First-principles data

Measurements on Si0.5Ge0.5 (diamond-type random alloy, Fd-3m) find a highest zone-centre phonon of 490 cm⁻¹ (film, 300 K, Raman scattering). We ran SevenNet-l3i5 (machine-learned potential) on SiGe (Pmma) (at 3 GPa) (remark: without LO-TO splitting) and found that its highest optical phonon frequency at Γ is 476 cm^-1.
When ordered PbZr0.5Ti0.5O3 (P4/mmm) is calculated with LDA, the a is 4.024 angstrom, the unit-cell parameter c is 7.964 angstrom, the mass density is 8.364 g/cc and the mean distance to the closest neighbouring atom is 2.124 angstrom.
We ran MACE-MPA-0 (machine-learned potential) on BaCoPdAs2 (I-4m2) (remark: not the ground state) and found that its lowest zone-center optical phonon frequency (negative if imaginary) is 62.43 cm^-1.
We ran WC on SnWO5 (Pm) (at 10 GPa) and found that its atomic volume is 12.5 Å³ per atom.
We ran PET-MAD-S 1.6 (machine-learned potential) on Ni3In2S2 (R-3m) (under uniaxial strain of +3% in the [0001] direction) and found that its atomic volume is 16.4 Å³ per atom.
Experiment gives RuSe2 (Pa-3) an optical gap of 1.0 eV (298 K). We ran WC on RuSe2 (Pnnm) and found that its calculated bandgap energy is 0.61 eV.
We ran GGA-PBEsol on a nanosheet of MoReSe4 (under an in-plane biaxial strain of +0.75%) and found that its work function φ is 4.36 eV.
When Na2Cr3GaO8 (C2/c) is calculated with PBE+U, the atomic volume is 11.6 Å³ per atom.
In experiments on Co (Fm-3m), the volume is 11.13 Å³/atom (291 K, diffraction). When Co (Fm-3m) is calculated with r²SCAN, the atomic volume is 10.8 Å³ per atom.
When Ti4CN3 (Pmmm) (pressure: 3 GPa) is calculated with GGA-PBEsol, the a is 2.977 angstrom, the b is 4.209 angstrom, the unit-cell parameter c is 11.92 angstrom, the mass density is 5.459 g/cc and the mean distance to the closest neighbouring atom is 2.097 angstrom.
When Au6STeCl2 (C2) is calculated with r2SCAN+rVV10 (remark: doubtful: it includes the strain energy of another functional's geometry), the ΔHf is 0.06 eV per atom.
We ran GGA-PBEsol on AgAlMn2O6 (P4/mmm) and found that its net magnetic moment μ is 0.60 Bohr magnetons per atom.